* LuNbO4 (space group P2/c): MACE-MPA-0 (machine-learned potential) volume per atom 12.1 A^3/atom
* HgZnSSe(11-20) slab (space group R3m), slab thickness = 4.1 Å: DFT (PBEsol) specific surface energy 0.25 J/m^2
* KAg2SbTe4 (space group I-42m): RPBE (remark: doubtful: it includes the strain energy of another functional's geometry) enthalpy of formation -0.19 eV/atom
* TiOBr (space group Pmmn), isolated sheet, 2 layers thick: DFT (LDA) near-Fermi-level density of states (DOS, window half-width ≈ 0.2 eV) 0.562 states/eV per atom
* CaHgGeSb2 (space group P-6m2), scandium substitutional on calcium, 25% Sc doping: DFT (r2SCAN) near-Fermi-level density of states (DOS, window half-width ≈ 0.4 eV) 0.387 states/eV per atom
* Li2MgMn3O8 (space group R-3m): r²SCANh calculated maximum gap around the Fermi energy 3.158 eV, calculated energy separation between the highest filled and lowest empty states 3.158 eV, maximum local spin moment 2.646 Bohr magnetons [measured: Li2MgMn3O8 (cation-ordered cubic spinel, P4332): ordered moment 3 μB (powder, for Mn, 1.8 K, SQUID magnetisation isotherm up to 7 T)]
* LiSbSe2 (space group R-3m), neutral Sb vacancy, 28-atom cell, from the pure elements: TPSS formation energy 1.76 eV
* rhombohedral GeTe(11-20) slab, slab thickness = 10.4 Å: HSE06@PBE valence band maximum below the vacuum level 4.93 eV
* MgZn2Se3 (space group P3m1): DFT (LDA) calculated maximum gap around the Fermi energy 1.295 eV, calculated energy separation between the highest filled and lowest empty states 1.295 eV
* HfSnSe4 (space group P2/m): PBE+D3(BJ) lattice constant a 6.020 Å, b 3.753 Å, lattice parameter c 6.684 Å, ρ_calc 6.744 g/cc, average nearest-neighbor distance 2.686 Å, angle β between the conventional lattice vectors a and c 91.55 deg
* CuSe(110) slab (space group F-43m), slab thickness = 3.8 Å: DFT (r2SCAN) calculated electronic band gap 0.00 eV
* beta-Nb2N(10-10) slab, slab thickness = 4.6 Å: DFT (r2SCAN) calculated electronic band gap 0.00 eV [measured: bulk Nb2N (phase not stated): band gap 0 eV (a metal, no gap)]
* MgCu2ZrC2 (space group P4/mmm), neutral copper vacancy, 24 atoms/cell: DFT (PBEsol) near-Fermi-level density of states (DOS, window half-width ≈ 0.4 eV) 0.465 states/eV per atom
* In2Ga4P5As (space group Pm), neutral gallium-on-indium antisite defect (next to 2 As and 2 P), 24-atom cell, chemical potentials of the pure elements: DFT (PBE) (remark: doubtful: it includes the strain energy of another functional's geometry) formation energy -0.64 eV
* In2GaP3(100) slab (space group Imm2), slab thickness = 4.0 Å: DFT (PBEsol) calculated electronic band gap 1.73 eV
* In2GaAs3 (space group P3m1), silicon substitutional on gallium (site 1 of 2), 1 of 6 replaced: DFT (PBE) lattice constant a 4.274 Å, lattice parameter c 20.97 Å, mean distance between the dopant and its 4 nearest neighbours 2.460 Å, ΔV/V (per-atom volumes) 0.083 %
* orthorhombic BaI2 (space group Pnma), (010) surface, 5.4 Å film: optB88-vdW EA 2.53 eV
* Zr3SnO8 (space group I-42m): rigid-ion Morse (force field) volume per atom 11.1 A^3/atom
* CoPtSi4(101) slab (space group P4/mmm), slab thickness = 6.4 Å: DFT (LDA) near-Fermi-level density of states (DOS, window half-width ≈ 0.2 eV) 0.210 states/eV per atom
* Cd5S4Te (space group R3m): DFT (PBEsol) lowest Γ-point phonon frequency excluding acoustic modes (imaginary reported as negative) 21.65 cm^-1
* Al3NPAs (space group Imm2): DFT (r2SCAN) calculated maximum gap around the Fermi energy 0.861 eV, calculated energy separation between the highest filled and lowest empty states 0.861 eV
* Si5GeN8 (space group Pm), carbon substitutional on nitrogen (site 5 of 8), 1 of 16 replaced: PBE+D3 calculated maximum gap around the Fermi energy 2.796 eV, calculated energy separation between the highest filled and lowest empty states 0.652 eV
* HfTiO4 (space group Pc), neutral hydrogen interstitial, 24 atoms/cell: DFT (PBEsol) net spin magnetic moment per cell 1.001 Bohr magnetons, maximum local spin moment 0.404 Bohr magnetons
* Li2TaNbN4(010) slab (space group C2/m), slab thickness = 7.6 Å: WC calculated minimum direct band gap 0.473 eV
* MoWS4 (space group C2/m), sheet, 1 layer: PBE+D3(BJ) average nearest-neighbor distance 2.405 Å, thickness between the outermost atoms 3.143 Å, lattice constant a 3.156 Å, b 5.468 Å
* YGa2 (space group P6/mmm): DFT (r2SCAN) near-Fermi-level density of states (DOS, window half-width ≈ 0.4 eV) 0.407 states/eV per atom
* KAgBr2 (space group P-3m1), (10-10) surface, 14.7 Å film: HSE06@PBE calculated electronic band gap 3.35 eV
* Ga2AlPAs2(11-20) slab (space group P3m1), slab thickness = 4.0 Å: HSE06@PBE calculated minimum direct band gap 2.610 eV
* MoP (space group P3m1), selenium substitutional on phosphorus, 1 of 18 replaced: DFT (r2SCAN) substitutional energy 1.45 eV
* GaY2N3 (space group P3m1): DFT (PBEsol) lattice constant a 3.536 Å, lattice parameter c 8.710 Å
* Al3GaO6 (space group R3): DFT (r2SCAN) calculated maximum gap around the Fermi energy 5.742 eV, calculated energy separation between the highest filled and lowest empty states 5.742 eV [measured: Al3GaO6 (alloy, R-3c): band gap 7.88 eV (film, XPS energy-loss onset)]
* Ta2Se3S (space group P3m1): DFT (LDA) volume per atom 19.6 A^3/atom